Simulation summary

NiAs-type CrTe(11-20) [P63/mmc, hexagonal], 8.1 Å thick layer by r2SCAN meta-GGA => workfunction 4.34 eV
BiKMg [P4/nmm, tetragonal], neutral point defect V_Mg, supercell of 24 atoms by r2SCAN meta-GGA (remark: doubtful: the moment doesn't fit the electron count, so bands are partly filled on this k-mesh) => net spin magnetic moment per cell 0.846 Bohr magnetons, maximum atom-resolved spin moment 0.111 Bohr magnetons
CGeSiSn(11-20) [R3m, rhombohedral], 3.7 Å thick layer by GGA-PBEsol => avg. NN distance rNN 2.008 Å, vertical distance between the film's topmost and bottommost nuclei 2.914 Å, shortest interatomic distance 1.793 Å
GeSb2SeTe3 [R3m, rhombohedral], 2D form, 1L nanosheet by DFT-LDA (remark: doubtful: it includes the strain energy of another functional's geometry) => formation energy from the elements -0.08 eV/atom
WMo [Cmmm], (010) surface, 13.4 Å film by GGA-PBEsol => density of states within about 0.2 eV of the Fermi energy 0.690 states/eV per atom
rutile MoO2(001), 4.7 Å thick layer by GGA-PBEsol => density of states within about 0.2 eV of the Fermi energy 0.335 states/eV per atom
fluorite-type CoSi2 by GGA-PBE => mean atomic volume 12.8 Å³ per atom; vs experiment: volume 12.87 Å³/atom (diffraction)
ordered Mg2Si0.5Ge0.5 [R-3m, rhombohedral] by HSE06 hybrid DFT => calculated band gap 0.53 eV
Bi2Sb2STe5 [Cm] by HSE06@PBE => calculated widest gap in the density of states around EF 0.540 eV, calculated energy gap between occupied and unoccupied states 0.540 eV
Ruddlesden-Popper Ba2SnO4 [I4/mmm], (001) surface, 19.9 Å film by revPBE (remark: doubtful: it includes the strain energy of another functional's geometry) => surface energy σ 0.33 J m⁻²
HfC, (110) film, about 10 Å thick, with Ti for the outermost Hf by GGA-PBE => avg. NN distance rNN 2.179 Å, thickness d from the bottommost to the topmost atom 7.985 Å, substituent–host NN distance in the slab 2.074 Å
GeS3Se3Sn2 [Cm, monoclinic], 2D form, 2-layer stack by rev-vdW-DF2 => calculated minimum vertical band gap 0.376 eV